MACE-MPA-0 (machine-learned potential) run on VCrBr3Cl3, 2D sheet finished: energy of formation = -1.2 eV/atom
HSE03 run on rhombohedral Bi2Se3 [R-3m] finished: theoretical smallest direct gap = 0.461 eV; vs experiment: band gap = 0.2 eV (trigonal layered, optical measurement)
PET-MAD-S 1.6 (machine-learned potential) run on clinopyroxene MgGeO3 [C2/c], (001) surface, 5.1 Å film finished: surface energy = 1.3 J/m2
GGA-PBEsol run on MgSnN2 [P-6m2] (remark: doubtful) finished: density of states within about 0.4 eV of the Fermi level = 0.049 states/eV per atom
GGA-PBEsol run on LiYHfZr [No. 156], neutral vacant Li site, 36-atom cell finished: mean outward shift of the defect site's first shell of neighbours = -0.008 Å, largest shift of a host atom = 0.158 Å
BLYP run on MoPt, (100)-oriented film, about 11 Å thick ({0001} on the underlying hexagonal axes), with Co for the outermost Mo finished: work function = 4.3 eV
GGA-PBE run on hexagonal Ta2N [No. 162], neutral vacant N site (site 2 of 2), 27-atom cell finished: density of states within about 0.4 eV of the Fermi level = 0.442 states/eV per atom
GGA-PBE run on NbOBrI [No. 5] (remark: doubtful: it includes the strain energy of another functional's geometry) finished: energy of formation = -1.5 eV/atom